{"formula": "SrAuO2", "sg": "C2/m", "xc": "PET-OMAD-S (machine-learned potential)", "V/N [Å³ per atom]": 15.4}
{"formula": "UNa₃O₄", "sg": "I4/mmm", "xc": "HSE06", "V/N [Å³ per atom]": 13.4}
{"formula": "SrO₃", "sg": "Aea2", "xc": "r²SCAN", "V/N [Å³ per atom]": 14.2}
{"formula": "PbKCsF₆", "sg": "P3m1", "case": "(0001) plane strained biaxially by -1%", "xc": "GGA-PBEsol", "V/N [Å³ per atom]": 18.1}
{"formula": "YTeBr", "sg": "P4/nmm", "xc": "vdW-DF2", "V/N [Å³ per atom]": 30.3}
{"formula": "Pt₄Co", "sg": "I4/m", "xc": "r²SCAN", "V/N [Å³ per atom]": 14.7}
{"formula": "SnMgO₂", "sg": "I4mm", "xc": "r²SCAN+D3(BJ)", "V/N [Å³ per atom]": 16.7}
{"formula": "Al₃IrNiPt", "sg": "P4mm", "xc": "HISS+SOC", "V/N [Å³ per atom]": 13.0}
{"formula": "ZnBeTe₂", "sg": "I-42d", "xc": "r²SCAN", "V/N [Å³ per atom]": 25.4}
{"formula": "Ga₂AgNaTe₄", "sg": "I-4", "case": "(001) plane strained biaxially by -0.75%", "xc": "HSE06", "V/N [Å³ per atom]": 32.5}
{"formula": "Fe₂LaGe", "sg": "R-3m", "xc": "GGA-PBEsol", "remark": "doubtful: it relaxed to a cell whose proportions differ from the given one's by over 8%", "V/N [Å³ per atom]": 18.3}
{"formula": "blue gold (In₂Au)", "case": "(110) plane strained biaxially by -0.5%", "xc": "r²SCAN", "V/N [Å³ per atom]": 23.6, "experiment": "unstrained In2Au (Fm-3m): volume = 22.91 Å³/atom (diffraction)"}
{"formula": "Al₃GaAs₂PSb", "sg": "Pm", "case": "(001) plane strained biaxially by +0.5%", "xc": "r²SCAN", "V/N [Å³ per atom]": 24.0}
{"formula": "Tl₂LiNa₂Br₅", "sg": "C2/m", "xc": "PET-MAD-S 1.6 (machine-learned potential)", "V/N [Å³ per atom]": 29.8}
{"formula": "Si₇C", "sg": "P-4m2", "case": "at 10 GPa", "xc": "HSE06", "V/N [Å³ per atom]": 16.0}
{"formula": "AuK₂As", "sg": "Cmcm", "xc": "r²SCAN", "V/N [Å³ per atom]": 29.5}
{"formula": "BeCdSSe", "sg": "Cm", "xc": "GGA-PBEsol", "V/N [Å³ per atom]": 20.4}
{"formula": "Al₂Mg₂S₂Se₃", "sg": "P-3m1", "case": "-4.5% [1-100] uniaxial strain", "xc": "HSE06+D3", "V/N [Å³ per atom]": 21.5}
{"formula": "ScYN2", "sg": "P2/m", "xc": "PET-OMAD-S (machine-learned potential)", "V/N [Å³ per atom]": 12.7}
{"formula": "Pb2Sn2S3Te", "sg": "Amm2", "xc": "LDA", "V/N [Å³ per atom]": 25.2}
{"formula": "AgAl5", "sg": "Pmmm", "xc": "HSE06", "V/N [Å³ per atom]": 16.6}
{"formula": "Pt₃Pd₃Hf₂", "sg": "Fmmm", "xc": "PET-OMAD-S (machine-learned potential)", "V/N [Å³ per atom]": 15.6}
{"formula": "GaCuPdIr", "sg": "F-43m", "case": "at 10 GPa", "xc": "optPBE-vdW", "V/N [Å³ per atom]": 13.4}
{"formula": "Ca2TaO4", "sg": "I4/mmm", "case": "at 2 GPa", "xc": "r²SCAN", "V/N [Å³ per atom]": 13.3}